- Ni2Pd2Sn3 intermetallic in Amm2, No. 38: vdW-DF2 (remark: doubtful: it relaxed to a cell whose proportions differ from the given one's by over 8%) average volume per atom 21 Å^3/atom
- beryllium cadmium mercury sulfide (Be6CdHgS8) in F-43m, No. 216: SCAN average volume per atom 17 Å^3/atom
- AtIBr2 in Cmc21, No. 36: HSE06+D3(BJ) average volume per atom 39 Å^3/atom
- C6H3F3 in C2/c, No. 15, at 6 GPa: rVV10 average volume per atom 9 Å^3/atom; vs lab value: C6H3F3 (C2/c) at ambient pressure: volume = 11.65 Å³/atom (233 K, diffraction)
- Cd6S2SeTe3 in P3m1, +1% uniaxial strain along [0001]: r2SCAN meta-GGA average volume per atom 31 Å^3/atom
- Au7Pb in Fm-3m: r2SCAN meta-GGA average volume per atom 19 Å^3/atom
- CaPdCuGa2 intermetallic in I-4m2, No. 119, at 5 GPa: DFT (PBEsol) average volume per atom 17 Å^3/atom
- FePt2Pd intermetallic in Pmmm, No. 47: MS-B86bl average volume per atom 14 Å^3/atom